DFT results

BiSbTe3, sheet by PBEsol => average nearest-neighbour interatomic distance 3.034 Å, vertical height h between the lowest and highest atoms 7.422 Å, unit cell dimension a 4.281 Å, average Te-site bond length (first coordination sphere) 3.093 Å
Cd2AsBr, sheet by PBE => unit cell dimension a 4.499 Å, average nearest-neighbour interatomic distance 2.663 Å, vertical height h between the lowest and highest atoms 3.923 Å, shortest bond length from Br to its first coordination sphere 2.896 Å, distance from bromine to the furthest atom in its first coordination sphere 2.896 Å
1T-SnSe2, +1.2% isotropic strain within the (0001) plane by PET-OMAD-S+D3(BJ) (machine-learned potential) (remark: doubtful: it relaxed to a cell whose proportions differ from the given one's by over 8%; without LO-TO splitting) => ω_max(Γ) 223 1/cm
FeMnTe2 (P-3m1, no. 164), [0001] axis strained by +1%, remaining dimensions unchanged by PBE => average nearest-neighbour interatomic distance 2.678 Å, shortest bond length from Te to its first coordination sphere 2.675 Å, distance from tellurium to the furthest atom in its first coordination sphere 2.819 Å
GaSb, +1% isotropic strain within the (001) plane by PBEsol (remark: without LO-TO splitting) => ω_max(Γ) 218 1/cm [measured: GaSb (F-43m): highest zone-centre phonon = 226 cm⁻¹ (by Raman scattering, on a bulk sample)]
SnGeSeTe (Pmn21, no. 31) by vdW-DF-C09 (remark: doubtful: the gap is so narrow that the bands may be inverted) => me* 0.23 m_0
RuTiSr2O6 (P4/mmm, no. 123), at p = 6 GPa by r2SCAN (remark: doubtful) => net magnetic moment μ 0.20 μ_B/atom
ScCo3Al9 (R32) by PBE => enthalpy of formation -0.44 eV per atom
CrMo3N4 (P-6m2, no. 187), +0.8% isotropic strain within the (0001) plane by PBE => density of states within about 0.2 eV of the Fermi energy 0.561 states/eV per atom, energy difference ΔE with respect to the unstrained lattice 2.488 meV per atom, mean in-plane stress (negative in compression) 5.180 GPa
hexagonal diamond Si (P63/mmc, no. 194) by PBE => B0 88 GPa [measured: Si (diamond, Fd-3m): bulk modulus = 99 GPa]
Si5Ge7 (C2, no. 5) by PET-OMat-S (machine-learned potential) => enthalpy of formation 0.18 eV per atom
MoWS4 (Pmma, no. 51) by optB88-vdW => hole effective mass mh* harmonically averaged over directions 0.749 m_0
GaMo6As (Pm-3, no. 200), +1% isotropic strain within the (001) plane by PBE (remark: doubtful) => density of states within about 0.2 eV of the Fermi energy 0.482 states/eV per atom
Rb3Cs3O2Br2 (Fmmm, no. 69), +3% isotropic strain within the (001) plane by PBE+D3 (remark: doubtful: the gap is so narrow that the bands may be crossed or inverted) => theoretical bandgap 0.10 eV
Sn2Mn3V3 (Amm2, no. 38), +0.8% isotropic strain within the (001) plane by SevenNet-l3i5 (machine-learned potential) => mean atomic volume 14.7 Å3/atom
Pb5Gd2Li11 (P-3m1, no. 164) by PBE+U => unit cell dimension a 4.989 Å, unit-cell parameter c 18.41 Å